Crystal	Space group	Case	Method	Remark	Result	lab value
Y<sub>5</sub>Ge<sub>6</sub> (0 1 0)	Cmmm	-	r²SCAN	-	r2SCAN-calculated energy of nondissociative adsorption of CH<sub>4</sub> -0.28 eV	-
LaSbO	P2<sub>1</sub>/m	-	HSE06 with spin-orbit coupling	-	SOC-included electronic gap at the HSE06 level 0.22 eV	-
Sr8Cu7HgF32	Immm	-	r²SCAN+U	the magnetic order is undecided	total magnetic moment per atom 0.02 μB per atom	-
BaSrCaWO<sub>6</sub>	Pc	-	r²SCAN	-	ΔE<sub>f</sub> -3.05 eV/atom	-
SnSb<sub>2</sub>Te<sub>3</sub>	P3m1	-	HSE	-	computed electronic band gap 0.08 eV	-
lanthanum phosphate	P2<sub>1</sub>/c	-	r²SCAN+rVV10	-	modulus of rigidity 56 GPa; tensile modulus 145 GPa	shear modulus 51 GPa (polycrystal), Young's modulus 151 GPa (polycrystal)
CaNiIrSi<sub>2</sub>	I-4m2	neutral vacant Ca site	r²SCAN	-	net magnetic moment of the vacancy supercell relative to the pristine supercell 3.46 Bohr magnetons	-
Be<sub>2</sub>GeSiAs<sub>4</sub>	I-4	-	r²SCAN	-	ΔE<sub>f</sub> -0.27 eV/atom	-